With DFT-LDA, we obtain for In2Al2N3Sb (Pm) an electronic density of states near the Fermi level (within about 0.4 eV) of 0.148 states/eV per atom.
Calculations on monoclinic Cu$_2$GeSTe$_2$ (Cm, No. 8) with vdW-DF-cx yield an electronic density of states near the Fermi level (within about 0.4 eV) of 0.314 states/eV per atom.
With optB88-vdW, we obtain for monoclinic Ga$_3$Nb$_4$Ta (C2/c, No. 15) an electronic density of states near the Fermi level (within about 0.4 eV) of 0.669 states/eV per atom.
With DFT (r2SCAN), we obtain for neutral $\mathrm{V_{B}}$ in tetragonal B$_2$CoFeLa (I$\bar{4}$m2, No. 119) (supercell of 25 atoms) an electronic density of states near the Fermi level (within about 0.4 eV) of 0.570 states/eV per atom, a spin polarisation near the Fermi level of -24.77 %, a total spin moment m$_s$ of the cell of 5.228 μ_B and a largest local spin magnetic moment μ$_{spin}$ of 2.317 μ_B.
Calculations on In substituting for Ga (next to 6 Ga, 1 Rh, 4 Ru and 3 Sc) in ScRu2RhGa4 (R-3m) (1 in 16) with DFT (PBEsol) yield an electronic density of states near the Fermi level (within about 0.4 eV) of 0.375 states/eV per atom.
With DFT (PBEsol), we obtain for La2NiO4 (Cmce) (remark: doubtful: the moment doesn't fit the electron count, so bands are partly filled on this k-mesh) an electronic density of states near the Fermi level (within about 0.4 eV) of 0.271 states/eV per atom, a spin polarisation near the Fermi level of -44.11 % and a largest local spin magnetic moment μ$_{spin}$ of 0.495 μ_B. In experiments on it, the ordered moment is 1.7 μB (for Ni, roughly, by neutron diffraction).
Calculations on neutral $\mathrm{Si_{Cu}}$ in hexagonal CuLa$_2$Si$_2$Zn (P$\bar{6}$m2, No. 187) (supercell of 24 atoms) with DFT (r2SCAN) yield an electronic density of states near the Fermi level (within about 0.4 eV) of 0.518 states/eV per atom.
With DFT (r2SCAN), we obtain for rhombohedral LaMgPd$_2$ (R$\bar{3}$m, No. 166) an electronic density of states near the Fermi level (within about 0.4 eV) of 0.438 states/eV per atom.
Calculations on neutral $\mathrm{Zn_{Sc}}$ (next to 1 Ni, 6 Sc and 7 Zn) in orthorhombic NiSc$_6$Zn$_5$ (Cmmm, No. 65) (supercell of 36 atoms) with DFT (PBEsol) yield an electronic density of states near the Fermi level (within about 0.4 eV) of 0.763 states/eV per atom.
With hybrid DFT (HSE06), we obtain for hexagonal CaNi$_3$Si$_2$ (P6/mmm, No. 191) an electronic density of states near the Fermi level (within about 0.4 eV) of 0.438 states/eV per atom.
With DFT (PBEsol), we obtain for Pd3In (Pm-3m) an electronic density of states near the Fermi level (within about 0.4 eV) of 0.764 states/eV per atom.
Calculations on orthorhombic Hf$_2$IrNZr (Cmcm, No. 63) with DFT (r2SCAN) yield an electronic density of states near the Fermi level (within about 0.4 eV) of 0.460 states/eV per atom.
With DFT (r2SCAN), we obtain for monoclinic Co$_5$Ni$_3$Si$_4$ (Pm, No. 6) an electronic density of states near the Fermi level (within about 0.4 eV) of 0.765 states/eV per atom.
Calculations on BaMnAl3 (Pm-3m) with r2SCAN+rVV10+SOC yield an electronic density of states near the Fermi level (within about 0.4 eV) of 0.378 states/eV per atom.
With hybrid DFT (HSE06), we obtain for $\mathrm{Bi_{Ta}}$ in tetragonal Br$_5$ClCs$_2$Ta (I4mm, No. 107) (site fraction 1/4) an electronic density of states near the Fermi level (within about 0.4 eV) of 0.381 states/eV per atom.
Calculations on neutral $\mathrm{Ga_{Ni}}$ (next to 6 Al and 2 Ga) in orthorhombic Al$_5$GaNi$_6$ (Cmmm, No. 65) (supercell of 36 atoms) with hybrid DFT (HSE06) yield an electronic density of states near the Fermi level (within about 0.4 eV) of 0.269 states/eV per atom.
Calculations on hexagonal Ni$_2$SrZn$_3$ (P6/mmm, No. 191) with hybrid DFT (HSE06) yield an electronic density of states near the Fermi level (within about 0.4 eV) of 0.390 states/eV per atom.
With rVV10, we obtain for Cl substituting for S (site 1 of 3) in NbW3S3Se5 (P3m1) (1 in 9) an electronic density of states near the Fermi level (within about 0.4 eV) of 0.341 states/eV per atom.
With hybrid DFT (HSE06), we obtain for $\mathrm{Cu_{Pd}}$ in tetragonal In$_5$PdZr (P4/mmm, No. 123) (site fraction 1/4) an electronic density of states near the Fermi level (within about 0.4 eV) of 0.400 states/eV per atom.
With hybrid DFT (HSE06), we obtain for tetragonal Cu$_2$ZnZr$_2$ (P4/mbm, No. 127) an electronic density of states near the Fermi level (within about 0.4 eV) of 0.647 states/eV per atom.
With DFT (r2SCAN), we obtain for $\mathrm{Ge_{Sn}}$ (site 1 of 3) in monoclinic Al$_2$N$_8$Sn$_3$Zn$_3$ (Pm, No. 6) (site fraction 1/6) an electronic density of states near the Fermi level (within about 0.4 eV) of 0.108 states/eV per atom.
Calculations on rhombohedral C$_2$Hf$_3$N$_3$Ti$_2$ (R$\bar{3}$m, No. 166) with r2SCAN+rVV10 yield an electronic density of states near the Fermi level (within about 0.4 eV) of 0.287 states/eV per atom.
Calculations on Mo2Sn2Se5S3 (Pm) with r2SCAN-L yield an electronic density of states near the Fermi level (within about 0.4 eV) of 0.388 states/eV per atom.
Calculations on vanadium replacing Ta (10-fold site) in tetragonal Ni$_3$Ta$_2$ (P4/nmm, No. 129) (site fraction 1/16) with DFT (r2SCAN) yield an electronic density of states near the Fermi level (within about 0.4 eV) of 0.480 states/eV per atom.
Calculations on neutral $\mathrm{Zn_{Ti}}$ (site 2 of 4) in tetragonal In$_2$Ti$_9$Zn (P4/mmm, No. 123) (supercell of 24 atoms) with DFT (r2SCAN) yield an electronic density of states near the Fermi level (within about 0.4 eV) of 1.177 states/eV per atom.
With DFT (r2SCAN), we obtain for triclinic As$_2$AuF$_{11}$O (P1, No. 1) (middle dopant–dopant configuration) an electronic density of states near the Fermi level (within about 0.4 eV) of 0.011 states/eV per atom.
With hybrid DFT (HSE06), we obtain for hcp cobalt an electronic density of states near the Fermi level (within about 0.4 eV) of 0.538 states/eV per atom, a spin polarisation near the Fermi level of -64.51 % and a largest local spin magnetic moment μ$_{spin}$ of 1.974 μ_B. As measured, it has an ordered moment of 1.71 μB (powder, for Co).
Calculations on a neutral Ti vacancy (site 1 of 2) in Ti6ZnBi (P-6m2) (24-atom cell) with rSCAN yield an electronic density of states near the Fermi level (within about 0.4 eV) of 1.143 states/eV per atom.
Calculations on PtCoCu2 (I-4m2) with DFT (r2SCAN) yield an electronic density of states near the Fermi level (within about 0.4 eV) of 0.618 states/eV per atom, a spin polarisation near the Fermi level of -53.72 %, a largest local spin magnetic moment μ$_{spin}$ of 2.064 μ_B and an E$_{mix}$ (ref. PtCu$_3$ and PtCo$_3$, both I4/mmm) of 90.23 meV per atom.
Calculations on orthorhombic Ge$_4$Mo$_2$V$_3$Zr (Amm2, No. 38) with DFT-LDA yield an electronic density of states near the Fermi level (within about 0.4 eV) of 0.857 states/eV per atom.
With DFT (r2SCAN), we obtain for hexagonal Ni$_6$Si$_4$Zr (P$\bar{6}$m2, No. 187) an electronic density of states near the Fermi level (within about 0.4 eV) of 0.480 states/eV per atom.
Calculations on $\mathrm{Bi_{Hf}}$ in tetragonal HfN$_4$Zr$_4$ (I4/m, No. 87) (site fraction 1/4) with DFT (r2SCAN) yield an electronic density of states near the Fermi level (within about 0.4 eV) of 0.360 states/eV per atom.